Calculated properties

Compound, Space group, System, Method, Remark, Energy of formation [eV/atom], experimental value
YHg3, P63/mmc, -, HSE, doubtful: it includes the strain energy of another functional's geometry, -0.46, -
HfMoN, P4/nmm, -, r2SCAN+rVV10+SOC, -, -1.33, -
RhPS, P213, -, r²SCAN, -, -0.86, -
HfTiNbPd, P4mm, -, GGA-PBEsol, -, -0.34, -
Zn2Sn2P2BiSb, P1, -, HSE, -, -0.11, -
CaMgSn2O6, R3, -, vdW-DF-C09, -, -2.37, -
Hf3Zn2In, P4/mmm, -, mBEEF, doubtful: it includes the strain energy of another functional's geometry, -0.22, -
La3In2Ga2, C2/m, -, r²SCAN, -, -0.68, -
BaCu2Sb2, P4/nmm, -, MS-B86bl, doubtful: it includes the strain energy of another functional's geometry, -0.51, -
TiNb5Co6, Immm, -, BEEF-vdW, doubtful: it includes the strain energy of another functional's geometry, -0.15, -
indium phosphide (InP), P42/mnm, -, PET-MAD-S 1.6 (machine-learned potential), -, -0.29, "InP (F-43m): formation enthalpy = -0.39 eV/atom (298 K, thermochemical tables)"
In2Al5P2As5, R3m, -, DFT-LDA, doubtful: it includes the strain energy of another functional's geometry, -0.40, -
ordered In0.5Ga1.5NAs, Cm, -, DFT-LDA, doubtful: it includes the strain energy of another functional's geometry, -0.04, -
KAg3ZrSe4, P-43m, -, GGA-PBEsol, -, -0.70, -
Ba4HfSnRu2O12, R-3m, -, MACE-MPA-0 (machine-learned potential), -, -2.38, -
Ti2V3C4, C2/m, -, r²SCAN, -, -0.80, -
Mn3Pt12Ga, P4/mmm, -, HSE, doubtful, -0.60, -
CaPtCuGa2, I-4m2, -, DFT-LDA, doubtful: it includes the strain energy of another functional's geometry, -0.56, -
barium trisulfide (BaS3), Aea2, -, HSE, doubtful: two programs disagree under PBEsol, -1.18, -
Ti6PdSb, Pm-3, -, RPA@r2SCAN, -, -0.36, -
ordered Hf0.5Ti0.5S2, C2/m, "freestanding sheet, 1L nanosheet", r2SCAN+rVV10, -, -1.65, -
MoNi4, I4/m, -, HSE, doubtful: it includes the strain energy of another functional's geometry, 0.10, -
α-BaCu2Se2, -, -, AM05, doubtful: it includes the strain energy of another functional's geometry, -0.89, -
Ca3NiIn3Ge2, P-62m, -, HSE, doubtful: it includes the strain energy of another functional's geometry, -0.52, -